Computed values

crystal & space group & lab value & functional & result \\
\hline
Hf$_2$SnC MAX phase & - & - & PBEsol & V/N 16.9 A^3/atom \\
Na$_3$Sn$_2$ClF$_6$ & R-3c & a = 5.741, c = 43.503 Å (296 K, X-ray diffraction) & HSE06 & lattice parameter along the a axis 5.781 Å; c 44.119 Å \\